DFT results

According to GGA-PBEsol, a slab cut parallel to the (100) plane of ThPd₂Ge₂ (about 8 Å thick, with Si for the outermost Ge) has an electronic DOS in a window of about ±0.2 eV centered on the Fermi energy of 0.736 states/eV per atom. At the GGA-PBEsol level, Sc4Hf3Zr3Co4 [P-1] shows an electronic DOS in a window of about ±0.4 eV centered on the Fermi energy of 1.121 states/eV per atom and a ΔE_mix vs. C2/m Sc₂Zr₃Co₂ and C2/m Sc₂Hf₃Co₂ of 0.771 meV atom⁻¹. At the OFR2 level, CoRe₂O₈ [P3̄m1] shows a net magnetization of 0.27 μ_B/atom. When it is measured, the saturation moment per atom is 0.1818 μB (powder, 2 K, VSM M-H curve to 9 T). According to GGA-PBEsol, the (110) surface of Ag2In3Bi [Fmm2] (9.9 Å film) has a surface energy per unit area of 0.59 J/m². At the GGA-PBEsol level, the (010) surface of BeCdHgTe3 [Cm] (4.3 Å film) shows a VBM depth below vacuum of 5.28 eV. At the r²SCAN level, the (11-20) surface of Pt7Ni2 [P-31m] (9.4 Å film) shows a calculated bandgap of 0.00 eV. According to r²SCAN, a neutral Sn vacancy in Nb2Sn [I4/mmm] (27-atom cell) has an electronic DOS in a window of about ±0.4 eV centered on the Fermi energy of 0.673 states/eV per atom. According to HSE06, the (112̄0) surface plane of RuNi₂Cu₂ [R3̄m] (5.1 Å film) has an electronic DOS in a window of about ±0.2 eV centered on the Fermi energy of 0.455 states/eV per atom. According to PET-MAD-S 1.6 (machine-learned potential), RhCu₄Al₅ [P4/m] (remark: without LO-TO splitting) has a highest-frequency Γ mode without LO–TO splitting of 351 cm⁻¹. According to r²SCAN, Sc_Rh⁰ in ScRh₂Si [I4/mmm] (32-atom cell) has an electronic DOS in a window of about ±0.4 eV centered on the Fermi energy of 0.377 states/eV per atom. At the r²SCAN level, the (112̄0) surface plane of Hf₂PdNi₃Al₂ [P3m1] (4.1 Å film) shows an electronic DOS in a window of about ±0.2 eV centered on the Fermi energy of 0.723 states/eV per atom. At the rMS-RPBEl level, Ta₃Si₄ [I4/mmm] shows an electronic DOS in a window of about ±0.4 eV centered on the Fermi energy of 0.427 states/eV per atom. At the GGA-PBEsol level, CaVAs2O8 [C2/m] shows a Debye temperature (elastic) of 471.1 K. At the r2SCAN+SOC level, the (001) surface plane of CaPtP [P2₁3] (9.3 Å film) shows a calculated bandgap of 0.00 eV. According to N12-SX, the (001) surface plane of Ba₂NiN₂ [I4/mmm] (18.9 Å film) has a calculated bandgap of 0.83 eV. According to r²SCAN, Sn_P (site 2 of 2) in Al₃P₂As [P2₁] (1 in 16) has a lattice parameter a of 3.939 Å, a unit cell dimension b of 6.488 Å, a lattice parameter c of 10.37 Å, a mean dopant-site bond length (CN = 4) of 2.611 Å and a ΔV_atom/V_atom of 1.565 %.